Calculated properties

BaZnGeS4 (space group I222) | r²SCAN | shear modulus: 19 GPa | Young's modulus: 49 GPa
Na2CuSb (space group Cmcm) | r2SCAN+rVV10 | shear modulus: 17 GPa | Young's modulus: 43 GPa
double perovskite Sr2CaTeO6 | r²SCAN | shear modulus: 65 GPa | Young's modulus: 165 GPa
MgGa2GeN4 (space group I-42m) | r2SCAN+rVV10 | shear modulus: 100 GPa | Young's modulus: 254 GPa
Ta3Tc (space group P4/mmm) | r²SCAN | shear modulus: 105 GPa | Young's modulus: 274 GPa
Ga4As3N (space group P-43m) | r²SCAN | shear modulus: 52 GPa | Young's modulus: 130 GPa
Tb4FeGa6Ge6 (space group Im-3m) | r²SCAN | shear modulus: 40 GPa | Young's modulus: 103 GPa
Ti3GeN (space group Cmcm) | r2SCAN+rVV10 | shear modulus: 109 GPa | Young's modulus: 273 GPa
NaCl-type ThN | PBEsol | shear modulus: 91 GPa | Young's modulus: 237 GPa
LiCoAs (space group P4/nmm) | r2SCAN+rVV10 | shear modulus: 44 GPa | Young's modulus: 110 GPa
PtAgBi2 (space group P-3m1) | r2SCAN+rVV10 | shear modulus: 24 GPa | Young's modulus: 66 GPa
NaPd6Zn2 (space group P4_2/mnm) | r²SCAN | shear modulus: 40 GPa | Young's modulus: 107 GPa
Sr2ScTaO6 (space group P21/c) | r²SCAN | shear modulus: 91 GPa | Young's modulus: 231 GPa
Mn4Fe2Ga3 (space group I4/mmm) | r²SCAN | shear modulus: 64 GPa | Young's modulus: 160 GPa
C2N2 (space group Pbca) | r2SCAN+rVV10 | shear modulus: 4 GPa | Young's modulus: 11 GPa
Ni3B (space group Pnma) | r²SCAN | shear modulus: 90 GPa | Young's modulus: 241 GPa
Pd3Al2 (space group I4/mmm) | r²SCAN | shear modulus: 53 GPa | Young's modulus: 145 GPa
Na6SrBr8 (space group Fm-3m) | r2SCAN+rVV10 | shear modulus: 12 GPa | Young's modulus: 30 GPa
Cd4Se3S (space group Pmn2_1) | r2SCAN+rVV10 | shear modulus: 14 GPa | Young's modulus: 40 GPa
VCu2 (space group Cmme) | r²SCAN | shear modulus: 43 GPa | Young's modulus: 120 GPa
FeCo5Ga6 (space group Immm) | r²SCAN | shear modulus: 89 GPa | Young's modulus: 226 GPa
Ni7PtSi8 (space group P-1) | r²SCAN | shear modulus: 91 GPa | Young's modulus: 233 GPa
AgCd2AlSe2S2 (space group Cm) | r2SCAN+rVV10 | shear modulus: 15 GPa | Young's modulus: 41 GPa
YAsTe (space group Pnma) | r²SCAN | shear modulus: 46 GPa | Young's modulus: 112 GPa
Zr5TaC6 (space group C2/m) | r2SCAN+rVV10 | shear modulus: 193 GPa | Young's modulus: 460 GPa
Ca2CuAg (space group Amm2) | PBEsol | shear modulus: 19 GPa | Young's modulus: 49 GPa
LaPt3Ga2 (space group P6/mmm) | r²SCAN | shear modulus: 74 GPa | Young's modulus: 192 GPa
Cu2ZnSiTe4 (space group I-4) | r2SCAN+rVV10 | shear modulus: 28 GPa | Young's modulus: 73 GPa
HfOsGe (space group P-62m) | r²SCAN | shear modulus: 109 GPa | Young's modulus: 282 GPa
Zr2TaC3 (space group Pnma) | r²SCAN | shear modulus: 201 GPa | Young's modulus: 481 GPa
Ta3Ru5B2 (space group P4/mbm) | r2SCAN+rVV10 | shear modulus: 178 GPa | Young's modulus: 448 GPa
CrTaO4 (space group I4_1md) | r²SCAN | shear modulus: 115 GPa | Young's modulus: 296 GPa; vs lab value: CrTaO4 (alloy, P42/mnm): shear modulus 107 GPa, Young's modulus 268 GPa